Calculated properties

Compound; Symmetry; System; Method; Remark; Result; expt.
cubic MoZn7; No. 225; -; r²SCAN; -; "cell length a 7.701 Å; theoretical density 8.052 g/cc; average nearest-neighbor distance ⟨dNN⟩ 2.723 Å"; -
monoclinic InGaSSe2; No. 9; -1% biaxial strain in the (010) plane; r²SCAN; -; "cell length a 6.840 Å; b lattice parameter 11.89 Å; c lattice constant 6.822 Å; theoretical density 4.763 g/cc; average nearest-neighbor distance ⟨dNN⟩ 2.343 Å; shortest Ga–neighbor distance in the first coordination shell 2.210 Å"; -
fluorite-type LaH2; -; -; r²SCAN; -; "cell length a 5.666 Å; theoretical density 5.145 g/cc; average nearest-neighbor distance ⟨dNN⟩ 2.454 Å; mean interatomic distance between lanthanum and its 8 nearest neighbouring atoms 2.454 Å"; a = 5.666 Å (fluorite, 298 K), density = 5.14 g/cm³ (fcc)
cubic Fr2NaInF6; No. 225; -; HSE06; -; "cell length a 9.095 Å; theoretical density 6.162 g/cc; average nearest-neighbor distance ⟨dNN⟩ 2.358 Å"; -
rhombohedral Ba2OsBiO6; No. 148; at 6 GPa; HSE06; not the ground state; "cell length a 5.955 Å; c lattice constant 14.34 Å; theoretical density 8.707 g/cc; average nearest-neighbor distance ⟨dNN⟩ 2.132 Å; shortest Bi–neighbor distance in the first coordination shell 2.277 Å; distance from Bi to its farthest first-shell neighbor 2.277 Å"; -
Fe4HfSi3; P4/mmm; -3% biaxial strain in the (001) plane; r²SCAN; -; "cell length a 3.870 Å; c lattice constant 5.866 Å; theoretical density 9.186 g/cc; average nearest-neighbor distance ⟨dNN⟩ 2.391 Å; shortest Fe–neighbor distance in the first coordination shell 2.352 Å; distance from Fe to its farthest first-shell neighbor 3.192 Å"; -
orthorhombic TlInZnSiTe4; No. 23; -; HSE06; -; "cell length a 6.794 Å; b lattice parameter 8.505 Å; c lattice constant 8.561 Å; theoretical density 6.197 g/cc; average nearest-neighbor distance ⟨dNN⟩ 2.768 Å; shortest Zn–neighbor distance in the first coordination shell 2.692 Å"; -
monoclinic MgZn4Al2; No. 12; -; PBEsol; -; "cell length a 8.346 Å; b lattice parameter 6.601 Å; c lattice constant 5.131 Å; theoretical density 5.045 g/cc; average nearest-neighbor distance ⟨dNN⟩ 2.609 Å; interaxial angle β in the conventional cell 127.7 °"; -
tetragonal zircon BiVO4; -; +1.5% uniaxial strain along [001]; r²SCAN; -; "cell length a 7.271 Å; c lattice constant 6.551 Å; theoretical density 6.212 g/cc; average nearest-neighbor distance ⟨dNN⟩ 1.830 Å; shortest Bi–neighbor distance in the first coordination shell 2.375 Å; distance from Bi to its farthest first-shell neighbor 2.544 Å"; "unstrained BiVO4 (I41/amd): a = 7.305, c = 6.463 Å (300 K, synchrotron powder XRD); unstrained BiVO4 (dreyerite, I41/amd): density = 6.25 g/cm³ (X-ray)"
Ga5AlP4Sb2; Pmm2; +1.5% biaxial strain in the (001) plane; HSE06; -; "cell length a 4.078 Å; b lattice parameter 12.25 Å; c lattice constant 5.614 Å; theoretical density 4.398 g/cc; average nearest-neighbor distance ⟨dNN⟩ 2.436 Å; shortest Ga–neighbor distance in the first coordination shell 2.374 Å"; -
La6InAgZn4; I4/mmm; -2.4% uniaxial strain along [001]; r²SCAN; -; "cell length a 5.413 Å; c lattice constant 22.37 Å; theoretical density 6.678 g/cc; average nearest-neighbor distance ⟨dNN⟩ 3.264 Å; shortest Ag–neighbor distance in the first coordination shell 3.372 Å; distance from Ag to its farthest first-shell neighbor 3.827 Å"; -
Sc3InN4; Pm-3m; at 3 GPa; r²SCAN; -; "cell length a 4.532 Å; theoretical density 5.454 g/cc; average nearest-neighbor distance ⟨dNN⟩ 2.266 Å; shortest N–neighbor distance in the first coordination shell 2.266 Å; distance from N to its farthest first-shell neighbor 2.266 Å; ΔV/V -1.432 %"; -
trigonal ZrSn2S4Se2; No. 156; at 2 GPa; r²SCAN+D3(BJ); -; "cell length a 3.682 Å; c lattice constant 17.30 Å; theoretical density 5.028 g/cc; average nearest-neighbor distance ⟨dNN⟩ 2.587 Å; shortest Zr–neighbor distance in the first coordination shell 2.545 Å; distance from Zr to its farthest first-shell neighbor 2.677 Å"; -
Cd3HgS2Te2; R3m; -; r²SCAN; -; "cell length a 4.398 Å; c lattice constant 43.24 Å; theoretical density 5.895 g/cc; average nearest-neighbor distance ⟨dNN⟩ 2.627 Å"; -
tetragonal BaPtN; No. 131; -; r²SCAN; -; "cell length a 3.858 Å; c lattice constant 8.470 Å; theoretical density 9.125 g/cc; average nearest-neighbor distance ⟨dNN⟩ 2.241 Å"; -
monoclinic Mg5VO6; No. 12; -; r²SCAN; -; "cell length a 5.176 Å; b lattice parameter 8.968 Å; c lattice constant 5.174 Å; theoretical density 3.937 g/cc; average nearest-neighbor distance ⟨dNN⟩ 2.091 Å; interaxial angle β in the conventional cell 109.5 °"; -